Crystal	Symmetry	Case	Method	Remark	Result	expt.
MnPdTe2(11-20) surface	P-3m1, no. 164	4.1 Å film	GGA-PBEsol	-	E_surf 0.4 J/m²	-
Ti3S4(0001) surface	P63/m, no. 176	8.4 Å film	GGA-PBE	-	DOS within ~0.2 eV of E_F 0.772 states/eV per atom	-
CdZn3S4	P3m1, no. 156	-	HSE06@PBE	-	theoretical largest energy gap near the Fermi level 2.510 eV; theoretical electronic gap between occupied and empty levels 2.510 eV	Cd0.25Zn0.75S (alloy, P63mc): band gap = 3.2 eV (film, optical absorption)
tungsten disulfide	P63/mmc, no. 194	2D sheet, 2 layers	PBE+D3(BJ)	-	theoretical band gap 1.4 eV	WS2 (pentalayer, P63/mmc): optical gap = 1.42 eV (few layers, 5 layers, photoluminescence)
Al2AsP	Pmc21, no. 26	-	LDA	doubtful: it includes the strain energy of another functional's geometry	ΔE_mix vs. P63mc AlAs and P63mc AlP 3.583 meV atom⁻¹	-
Al6As3Sb2P	Cm, no. 8	-	r²SCAN	doubtful: it includes the strain energy of another functional's geometry	ΔH_f -0.5 eV per atom	-
NiCu2Al3	P-3m1, no. 164	-	GGA-PBEsol	-	atomic volume 12 Å3/atom	-
ScNbSi2(010) surface	Pmn21, no. 31	13.9 Å film	GGA-PBE	-	IP 2.3 eV	-
tantalum arsenide(100) surface	I41md, no. 109	3.4 Å film	LDA	-	E_surf 2.0 J/m²	-
PbBr2	Cmce	sheet, 3 layers	r2SCAN+rVV10	-	electron affinity (EA) 4.2 eV	-
trigonal Te	P3221	(10-11) surface, 11.6 Å film	PET-OMat-S (machine-learned potential)	-	E_surf 0.2 J/m²	-
Cs5AgSeS2	Cm, no. 8	-	PBEsol+D3	-	m_h* (harmonic average over directions) 2.035 m_e	-
TiNbGe2Si2(100) surface	C2, no. 5	8.6 Å film	GGA-PBE	-	E_surf 1.6 J/m²	-
Re7B3	P63mc, no. 186	neutral V_B, 40-atom cell, B-rich	GGA-PBE	doubtful: it includes the strain energy of another functional's geometry	formation energy E_f 1.1 eV	-
InAl3O6	R3, no. 146	neutral Al_In, 40-atom cell, from the pure elements	PBE+D3(BJ)	doubtful: it includes the strain energy of another functional's geometry	formation energy E_f -3.6 eV	-
BaCP2	R-3m, no. 166	-	MACE-MPA-0 (machine-learned potential)	-	atomic volume 33 Å3/atom	-